crystal & space group & method & result & observed \\
\hline
HfVSi$_2$ & R-3m & DFT (r2SCAN) & ρ 7.689 g/cm3; average nearest-neighbor distance 2.525 Å; lattice parameter a 4.051 Å; cell length c 13.02 Å; V-site bond length averaged over the 6 nearest neighbours 2.451 Å & - \\
Hf$_3$SnSe$_8$ & P-3m1 & PBE+D3(BJ) & ρ 7.223 g/cm3; average nearest-neighbor distance 2.680 Å; lattice parameter a 3.743 Å; cell length c 24.37 Å; Se-site bond length averaged over the 3 nearest neighbours 2.680 Å & - \\
LaSn$_2$Ge$_2$ & P-3m1 & DFT (PBEsol) & ρ 6.690 g/cm3; average nearest-neighbor distance 2.835 Å; lattice parameter a 4.798 Å; cell length c 6.494 Å; Sn-site bond length averaged over the 4 nearest neighbours 2.803 Å & - \\
PbZrNAs & P3m1 & rev-vdW-DF2 & ρ 7.198 g/cm3; average nearest-neighbor distance 2.438 Å; lattice parameter a 3.461 Å; cell length c 8.614 Å; Zr-site bond length averaged over the 3 nearest neighbours 2.063 Å & - \\
RhNiCu & P3m1 & DFT (PBE) & ρ 9.885 g/cm3; average nearest-neighbor distance 2.546 Å; lattice parameter a 2.632 Å; cell length c 6.302 Å; Rh-site bond length averaged over the 12 nearest neighbours 2.628 Å & - \\
KAs$_4$O$_6$I & P6/mmm & DFT (PBE) & ρ 3.894 g/cm3; average nearest-neighbor distance 2.114 Å; lattice parameter a 5.370 Å; cell length c 9.592 Å; I-site bond length averaged over the 24 nearest neighbours 3.887 Å & a = 5.281, c = 9.169 Å (diffraction) \\
Ti3MoCo8 & R3m & DFT (PBEsol) & ρ 8.445 g/cm3; average nearest-neighbor distance 2.433 Å; lattice parameter a 4.624 Å; cell length c 22.65 Å; Mo-site bond length averaged over the 16 nearest neighbours 2.735 Å & - \\
HgZnGaBi$_2$ & P2/m & DFT (PBE) & ρ 8.635 g/cm3; average nearest-neighbor distance 2.937 Å; lattice parameter a 4.487 Å; b-axis lattice constant 4.307 Å; cell length c 7.801 Å; β (conventional cell) 106.0 ° & - \\